1. orthorhombic Sn₂BAs (No. 63): PBEsol (remark: without LO-TO splitting) ω_max(Γ) 1160 cm⁻¹
2. orthorhombic Cs₂UO₄ (No. 65), uniaxially strained by +1% along [100]: r²SCAN calculated lowest direct bandgap 2.289 eV
3. trigonal MgHgZnS₃ (No. 156): r²SCAN hole conductivity effective mass (directional harmonic mean) 0.422 m_e
4. InBi4Se7 (P-3m1), +2% biaxial strain in the (0001) plane, other dimensions held: r2SCAN+rVV10 (remark: doubtful: the average over energy may be far from the value at the Fermi level itself, and can even change the other way) density of states within about 0.4 eV of the Fermi energy 0.242 states/eV per atom
5. tetragonal AlTaNi₂ (No. 123): PBEsol C33 281.7 GPa, C44 133.6 GPa, Poisson's ratio (Voigt–Reuss–Hill average) 0.317, longitudinal acoustic velocity (polycrystalline average) 5.421 km s⁻¹, shear sound speed (polycrystalline) 2.806 km s⁻¹, θD^el 400.3 K; vs measured: AlTaNi2 (Heusler, Fm-3m): Debye temperature 299 K
6. wurtzite CdTe (No. 186): PBEsol atomic volume 34.2 Å³ per atom; vs measured: CdTe (F-43m): volume 34.01 Å³/atom (diffraction)
7. ScNbF8 (Amm2): QSGW calculated lowest direct bandgap 9.716 eV
8. rhombohedral Sn₃Ge₆C (No. 160): r²SCAN (remark: doubtful: it includes the strain energy of another functional's geometry) enthalpy of formation 0.43 eV per atom
9. rhombohedral Cs₂O (No. 166): vdW-DF-cx (remark: doubtful: it includes the strain energy of another functional's geometry) enthalpy of formation -1.39 eV per atom; vs measured: Cs2O (hexagonal, R-3m): formation enthalpy -346 kJ/mol, or -1.195 eV/atom (298 K)
10. rhombohedral UCdO₄ (No. 166), (0001) in-plane biaxial strain of +4.5%: PBEsol+D3(BJ) atomic volume 12.5 Å³ per atom; vs measured: unstrained UCdO4 (Cmmm): volume 14.09 Å³/atom (diffraction)
11. orthorhombic Au₂ZnGeS₂Se₂ (No. 42): r²SCAN atomic volume 22.8 Å³ per atom
12. Ba2HgAs2 (Cmc21), -1.6% biaxial strain in the (001) plane: HSE06 maximum first-shell Ba–neighbour separation r_max 3.470 Å
13. tetragonal NaCdSi (No. 129): MACE-MPA-0 (machine-learned potential) bulk modulus 33 GPa
14. orthorhombic ScInO₃ (No. 31): HSE06 ρ 6.235 g/cc, ⟨dNN⟩ 2.142 Å, unit cell dimension a 3.062 Å, b 6.106 Å, lattice parameter c 11.84 Å, average distance from the In site to its first coordination shell 2.303 Å
15. Pd4AgAuSn2 (P4/nmm): PBEsol density of states within about 0.4 eV of the Fermi energy 0.403 states/eV per atom
16. MgZrPd2 (Cmmm), +3% biaxial strain in the (100) plane: PBEsol calculated Eg 0.00 eV
17. Ta₂MoS₆, 2D sheet: HSE06 calculated Eg 0.00 eV
18. monoclinic Mg₂Fe₂Ge₂N (No. 12), (010) in-plane biaxial strain of +1.5%: PBEsol density of states within about 0.2 eV of the Fermi energy 0.543 states/eV per atom
19. Cs2HgSe2 (C2/m): PBEsol hole conductivity effective mass (directional harmonic mean) 0.777 m_e
20. L12 TiCo₃, (110) in-plane biaxial strain of +3%: PET-OMat-S (machine-learned potential) energy relative to the unstrained structure 20.78 meV/atom, mean biaxial stress (tension positive) 8.940 GPa
21. rhombohedral NbSeSH (No. 160), -4.5% [112̄0] uniaxial strain, lateral dimensions fixed: LDA hole conductivity effective mass (directional harmonic mean) 0.756 m_e
22. rhombohedral Bi₂Se₃, uniaxially strained by +0.5% along [112̄0]: GFN1-xTB (tight binding) atomic volume 25.7 Å³ per atom; vs measured: unstrained Bi2Se3 (R-3m): volume 28.38 Å³/atom (diffraction)
23. orthorhombic In₂Ga₃As₅ (No. 44): r2SCANh calculated Eg 0.84 eV; vs measured: Ga0.6In0.4As (alloy, F-43m): band gap 0.9 eV (polycrystal, direct, n-type, extrapolated to 0 K, optical absorption)
24. tetragonal UAsS (No. 129): PBEsol bulk modulus 111 GPa; vs measured: bulk modulus 105 GPa (high-pressure energy-dispersive X-ray diffraction)
25. Fe7Pt (Pmmm): HSE06 longitudinal acoustic velocity (polycrystalline average) 4.562 km s⁻¹, shear sound speed (polycrystalline) 1.819 km s⁻¹, θD^el 261.7 K
26. orthorhombic In₃BAs₂Sb₂ (No. 25): PBEsol density of states within about 0.2 eV of the Fermi energy 0.141 states/eV per atom, Hill-averaged shear modulus GH 22.22 GPa, E_VRH 59.03 GPa, Poisson's ratio (Voigt–Reuss–Hill average) 0.328, estimated Vickers hardness (empirical correlation) 3.355 GPa, longitudinal acoustic velocity (polycrystalline average) 3.880 km s⁻¹
27. monoclinic SnGeO₃ (No. 11): LDA (remark: doubtful: it includes the strain energy of another functional's geometry) enthalpy of formation -1.65 eV per atom
28. tetragonal Mg₂ZnSe₂Te (No. 119): SevenNet-0 (machine-learned potential) bulk modulus 45 GPa
29. trigonal Na₃ClBr₂ (No. 164): HSEsol+SOC lowest optical-branch frequency at the BZ center (negative for an imaginary mode) 62.66 cm⁻¹
30. rhombohedral LaYScAlO₆ (No. 146), uniaxially strained by -1.5% along [112̄0]: PBEsol (remark: doubtful) electron band mass 3.10 m_e
31. tetragonal MnFeHfSi₂ (No. 119): PET-OMat-S (machine-learned potential) enthalpy of formation -0.60 eV per atom
32. hexagonal CaZnPH (No. 186): r²SCAN electron band mass 0.40 m_e